Computed values

| crystal | symmetry | case | method | average volume per atom [Å³/atom] | observed |
|---|---|---|---|---|---|
| Rh2PtTi2Al2 | R3m | 1 + 1 superlattice | PBEsol | 15.3 | - |
| yttrium sulfide fluoride (YSF) | No. 12 | - | r²SCAN | 19.4 | YSF (P63/mmc): volume = 19.88 Å³/atom (diffraction) |
| Fe₂CoAl₂Ga₂ | No. 69 | 1:1 superlattice | PET-OMat-S (machine-learned potential) | 13.2 | - |
| AlInGa₂As₄ | No. 6 | 1:1 superlattice | r²SCAN | 24.2 | - |